First-principles data

| compound | symmetry | system | method | computed band gap [eV] | measured |
|---|---|---|---|---|---|
| monoclinic KAu3Te2 | C2/m, #12 | - | hybrid DFT (HSE06) | 0.00 | - |
| tetragonal CoNiAs | P4/nmm, #129 | no spin | DFT (r2SCAN) | 0.00 | - |
| KMo2F7 | Fm-3m | - | hybrid DFT (HSE06) | 3.15 | - |
| NH5VSe2O7 | P21/m | - | DFT (r2SCAN) | 1.51 | - |
| tetragonal HfTi2Mo2 | I4/mmm, #139 | - | DFT-PBE | 0.00 | - |
| tetragonal Cs5Rb2Ni2F11 | I4mm, #107 | - | DFT (r2SCAN) | 3.15 | - |
| antifluorite rubidium monoxide | - | - | DFT (r2SCAN) | 1.82 | - |
| orthorhombic La3WN5 | Amm2, #38 | - | DFT (r2SCAN) | 1.28 | - |
| rhombohedral Lu3IrO6 | R-3, #148 | - | hybrid DFT (HSE06) | 3.95 | - |
| orthorhombic SrB4O7 (strontium tetraborate) | Pmn2_1, #31 | - | hybrid DFT (HSE06) | 9.22 | optical gap 10.33 eV (orthorhombic Pmn21, optical absorption edge) |
| hexagonal BaAgAs | P-6m2, #187 | - | DFT (r2SCAN) | 0.00 | - |
| NaAg3Bi2O6 | P6322 | - | DD-r2SCANH with spin-orbit coupling | 2.54 | - |
| rhombohedral CsLiCd3Te4 | R3m, #160 | - | r2SCAN+rVV10 | 1.30 | - |
| cubic CsAlTiO4 | F-43m, #216 | - | hybrid DFT (HSE06) | 6.04 | - |
| tetragonal Rb2NiI4 | P4/mmm, #123 | - | hybrid DFT (HSE06) | 1.87 | - |
| tetragonal Cs2SnI2Cl2 | I4/mmm, #139 | - | hybrid DFT (HSE06) | 2.14 | optical gap 2.62 eV |